Computed values

[PET-OMat-S (machine-learned potential)] α-copper indium diselenide, +2.4% biaxial strain in the (110) plane, other dimensions held (remark: without LO-TO splitting): ω_max(Γ) = 183 1/cm [experimental value: unstrained CuInSe2 (I-42d): highest zone-centre phonon = 212 cm⁻¹ (unpolarised far-infrared reflectivity)]
[HSE06+D3(BJ)] Hf2SnS2Se4 (space group P3m1), +2% uniaxial strain along [11-20], other dimensions held: lowest optical phonon frequency at Γ (imaginary shown as negative) = 21.42 1/cm